First-principles data

Pt1 Ta4 (R-3m) | DFT-HSE06 | volume 17.3 Å³/atom
Ba2 Pt3 (P-3m1) | DFT-HSE06 | volume 34.3 Å³/atom
Hg3Zn3Se4Te2 (Cm), at 0.5 GPa | Stillinger-Weber (force field) | volume 27.0 Å³/atom
ordered PbSi<sub>0.25</sub>Ge<sub>0.75</sub> (P3m1) | optB88-vdW | volume 33.0 Å³/atom
Ga2 N1 P1 (P4/mmm), biaxially strained by +2.4% in the (001) plane | DFT-r2SCAN | volume 13.8 Å³/atom
Cd2 Mg2 S1 Se5 Zn2 (C2) | SevenNet-0 (machine-learned potential) | volume 26.1 Å³/atom
Cu2Sb-type MnAlGe (P4/nmm), -2% axial strain in the [001] direction | SevenNet-0 (machine-learned potential) | volume 15.0 Å³/atom; vs observed: unstrained MnAlGe (P4/nmm): volume = 15.15 Å³/atom (diffraction)
cubic CaSiO3 perovskite (Pm-3m) | DFT-r2SCAN | volume 9.1 Å³/atom; vs observed: CaSiO3 (P-1): volume = 13.23 Å³/atom (diffraction)
MnIrCoGe (F-43m), at 9 GPa | r²SCAN-L | volume 12.6 Å³/atom
K1 Na2 Sb1 (Fm-3m) | PET-OMat-S (machine-learned potential) | volume 29.8 Å³/atom
Al1 Co2 Si2 (P-3m1) | r²SCAN-L | volume 12.1 Å³/atom
Au1 Bi3 Cu2 Sr6 (Immm) | DFT-PBEsol | volume 30.0 Å³/atom